Within PBE+D3(BJ), ordered ZnS$_{0.75}$Te$_{0.25}$ (space group #8) (at a pressure of 8 GPa) is found to have a mean electron mass of 0.18 m_e.

zinc-blende SiGe (space group F-43m) (+2% uniaxial strain along [111]) was studied in GFN1-xTB (tight binding), where its mean electron mass equals 0.31 m_e.

BaAl$_2$ZrO$_6$ (space group #155) was studied in SCAN, where its mean electron mass equals 1.59 m_e.

Within DFT-PBEsol, BN (space group Fmm2) is found to have a mean electron mass of 0.48 m_e.

ordered Ba$_{0.5}$Sr$_{0.5}$TiO$_3$ (space group #123) (-1% uniaxial deformation along [001]) was studied in DFT-PBE, where its mean electron mass equals 0.60 m_e.

Within DFT (LDA), wurtzite copper(I) chloride (+0.8% uniaxial deformation along [1-100]) is found to have a mean electron mass of 0.18 m_e. Measurements on unstrained CuCl (F-43m) find an electron mass of 0.5 m_e (quoted handbook value).

Within DFT-r2SCAN, Y$_2$Sc$_2$GaN$_5$ (space group #160) is found to have a mean electron mass of 0.31 m_e.

Within DFT-PBE, SiO2 (space group P6222) (at 4 GPa) is found to have a mean electron mass of 0.53 m_e. As measured, SiO2 (amorphous) has an electron mass of 0.5 m_e (film, tunnelling effective mass, thermally grown thin oxide, Fowler-Nordheim tunnelling).

ordered Sn$_{0.5}$Si$_{0.5}$O$_2$ (space group #150) was studied in DFT-PBEsol, where its mean electron mass equals 0.50 m_e.

Within DFT-r2SCAN, PbSrHf2O6 (space group Amm2) (remark: doubtful) is found to have a mean electron mass of 0.87 m_e.

Within DFT-PBEsol, a free-standing 2D crystal of ordered Sn$_{0.5}$Ge$_{0.5}$Bi$_2$Te$_4$ (uniaxial strain of -1% in the sheet plane, transverse to the shortest primitive vector) (remark: doubtful: the gap is so narrow that the bands may be inverted) is found to have a mean electron mass of 0.09 m_e.

Ca4GeN4 (space group P21/c) (-3% biaxial strain in the (010) plane) was studied in DFT-r2SCAN, where its mean electron mass equals 0.40 m_e.